Pb3SnTe4 (space group P4/mmm) by DFT-HSE06 => calculated minimum vertical gap between the valence and conduction bands 0.67 eV
triclinic Mg8Hg3BeS12 (space group P1, #1) by r²SCANh => calculated minimum vertical gap between the valence and conduction bands 3.02 eV, calculated energy gap including spin-orbit interaction 3.00 eV, ρ 3.66 g/cc, energy relative to competing phases 50 meV/atom
orthorhombic Bi2VO5 (space group Ama2, #40) by DFT-HSE06 => calculated minimum vertical gap between the valence and conduction bands 2.17 eV
orthorhombic Na3CuCl4 (space group Pmn2_1, #31) by DFT-HSE06 => calculated minimum vertical gap between the valence and conduction bands 3.74 eV
tetragonal BeGeAs2 (space group I-42d, #122) by DFT-r2SCAN => calculated minimum vertical gap between the valence and conduction bands 1.35 eV
orthorhombic LaAg(CO3)2 (space group Pmc2_1, #26) by PBE0 => calculated minimum vertical gap between the valence and conduction bands 5.02 eV, calculated energy gap including spin-orbit interaction 4.99 eV, ρ 4.84 g/cc, energy relative to competing phases 26 meV/atom
Ca2OTe (space group P4/nmm) by DFT-HSE06 => calculated minimum vertical gap between the valence and conduction bands 2.73 eV
triclinic Cs3CdTe3 (space group P-1, #2) by DFT-HSE06 => calculated minimum vertical gap between the valence and conduction bands 1.98 eV
rhombohedral NaSr3RuO6 (space group R-3c, #167) by DFT-HSE06 => calculated minimum vertical gap between the valence and conduction bands 2.93 eV
monoclinic HfGe2O6 (space group C2/c, #15) by DFT-HSE06 => calculated minimum vertical gap between the valence and conduction bands 6.00 eV
trigonal PbAc2I2 (space group P-3m1, #164) by DFT-HSE06 => calculated minimum vertical gap between the valence and conduction bands 0.82 eV
rhombohedral CaAl2As2 (space group R-3m, #166) by r²SCANh => calculated minimum vertical gap between the valence and conduction bands 1.88 eV, ρ 3.49 g/cc, energy relative to competing phases 31 meV/atom
tetragonal MgInGaTe4 (space group I-4, #82) by DFT-HSE06 => calculated minimum vertical gap between the valence and conduction bands 2.16 eV
orthorhombic ordered Ga0.5Al0.5N (space group Pna2_1, #33) by DFT-HSE06 => calculated minimum vertical gap between the valence and conduction bands 4.40 eV
spinel HgIn2S4 by DFT-HSE06 => calculated minimum vertical gap between the valence and conduction bands 1.70 eV, calculated energy gap including spin-orbit interaction 1.42 eV; vs lab value: smallest direct gap = 1.75 eV (optical reflection), band gap = 1.64 eV (300 K, optical transmission)
monoclinic Cu2GeO3 (space group Cc, #9) by B3LYP => calculated minimum vertical gap between the valence and conduction bands 2.04 eV, ρ 5.10 g/cc, energy relative to competing phases 116 meV/atom
Gd-211 (BaGd2CuO5) by DFT-HSE06 => calculated minimum vertical gap between the valence and conduction bands 3.74 eV, calculated energy gap including spin-orbit interaction 3.63 eV
MgHgS2 (space group P-4m2) by DFT-HSE06 => calculated minimum vertical gap between the valence and conduction bands 2.12 eV, calculated energy gap including spin-orbit interaction 2.10 eV
monoclinic Na2ZrO3 (space group C2/c, #15) by DFT-HSE06 => calculated minimum vertical gap between the valence and conduction bands 6.31 eV, calculated energy gap including spin-orbit interaction 6.25 eV, ρ 4.11 g/cc, energy relative to competing phases -145 meV/atom; vs lab value: Na2ZrO3 (hexagonal): density = 4 g/cm³
rhombohedral Ba2LuBiO6 (space group R-3, #148) by DFT-HSE06 => calculated minimum vertical gap between the valence and conduction bands 3.52 eV
monoclinic Ag3Sc(PO4)2 (space group C2/m, #12) by DFT-HSE06 => calculated minimum vertical gap between the valence and conduction bands 3.50 eV
Li2O (space group Fm-3m) by DFT-HSE06 => calculated minimum vertical gap between the valence and conduction bands 7.22 eV
tetragonal ordered Hg0.2Cd0.8S (space group I-4, #82) by HSE06+D3 => calculated minimum vertical gap between the valence and conduction bands 1.82 eV, calculated energy gap including spin-orbit interaction 1.80 eV, ρ 5.48 g/cc, energy relative to competing phases 4 meV/atom; vs lab value: Hg0.2Cd0.8S (phase not stated): density = 5.492 g/cm³ (orthorhombic, calculated from X-ray cell)
Ba2GeSb4S10 (space group P42/mbc) by DFT-HSE06 => calculated minimum vertical gap between the valence and conduction bands 1.85 eV, calculated energy gap including spin-orbit interaction 1.84 eV
Mg2HgZnSe4 (space group I-42m) by DFT-HSE06 => calculated minimum vertical gap between the valence and conduction bands 2.09 eV, calculated energy gap including spin-orbit interaction 1.96 eV, ρ 5.00 g/cc, energy relative to competing phases 11 meV/atom
orthorhombic LaFeO3 (space group Pnma, #62) by r²SCANh => calculated minimum vertical gap between the valence and conduction bands 3.11 eV, calculated energy gap including spin-orbit interaction 3.11 eV, ρ 6.67 g/cc, energy relative to competing phases -78 meV/atom; vs lab value: density = 6.656 g/cm³ (orthorhombic perovskite, Pbnm setting, X-ray density)
Sr3(BO3)2 (space group R-3c) by DFT-HSE06 => calculated minimum vertical gap between the valence and conduction bands 6.45 eV
Ca2MgP2 (space group Cmc21) by DFT-HSE06 => calculated minimum vertical gap between the valence and conduction bands 2.39 eV
orthorhombic Cd2SiO4 (space group Pnma, #62) by DFT-HSE06 => calculated minimum vertical gap between the valence and conduction bands 3.42 eV, calculated energy gap including spin-orbit interaction 3.42 eV
monoclinic ZnBeSi2N4 (space group Pc, #7) by DFT-r2SCAN => calculated minimum vertical gap between the valence and conduction bands 5.13 eV
tetragonal BaLaH5 (space group I4_1md, #109) by DFT-HSE06 => calculated minimum vertical gap between the valence and conduction bands 2.53 eV, calculated energy gap including spin-orbit interaction 2.53 eV
monoclinic AgCdBr3 (space group P2_1, #4) by DFT-HSE06 => calculated minimum vertical gap between the valence and conduction bands 3.10 eV